crystal; space group; case; functional; remark; result; lab value
Ga2W5Hf; P-4m2, No. 115; -; r²SCAN; -; volume 16 Å³ per atom; -
BaSr2CaPd; P4/mmm; -; MACE-MPA-0 (machine-learned potential); -; lowest q = 0 optical phonon frequency ν_opt (minus sign if imaginary) 25.34 cm-1; -
SnIrTe; P21/c, No. 14; -3% isotropic strain within the (001) plane; r²SCAN; doubtful: two programs disagree under PBEsol; strain energy 36.29 meV/atom; -
RhSc6P2; P-62m, No. 189; -; DFT-LDA; -; density of electronic states g(E) within roughly 0.2 eV on either side of the Fermi level 1.341 states/eV per atom; -
Ga2SeTe2; Imm2, No. 44; -; PET-MAD-S 1.6 (machine-learned potential); -; "lowest q = 0 optical phonon frequency ν_opt (minus sign if imaginary) 56.99 cm-1; κ_l,avg (300 K) 5.760 W/m-K; average κ_L at 300 K (isotopically pure) 5.901 W/m-K"; -
La4Se3O4; Amm2; -1.6% biaxial strain in the (010) plane; HISS; -; computed bandgap energy 2.2 eV; unstrained La4Se3O4 (Amm2): band gap 1.89 eV (diffuse reflectance)
Al4InN4As; R3m, No. 160; -; r²SCAN; doubtful; density of electronic states g(E) within roughly 0.2 eV on either side of the Fermi level 0.055 states/eV per atom; -
YScIn2N4; R-3m; -; GGA-PBEsol; -; computed minimum direct band gap 1.954 eV; -
In4N2PSb; Cm, No. 8; -; GGA-PBEsol; -; E_form 0.2 eV atom⁻¹; -
Al3Cu2Sr; P6/mmm, No. 191; -; PET-OMAD-S (machine-learned potential); -; lowest q = 0 optical phonon frequency ν_opt (minus sign if imaginary) 108.1 cm-1; -
K2LiNbO4; I-4; -; GGA-PBEsol; -; volume 16 Å³ per atom; -
ordered In2S2.5Te0.5; C2/m, No. 12; -; r²SCAN; -; lowest q = 0 optical phonon frequency ν_opt (minus sign if imaginary) 26.16 cm-1; -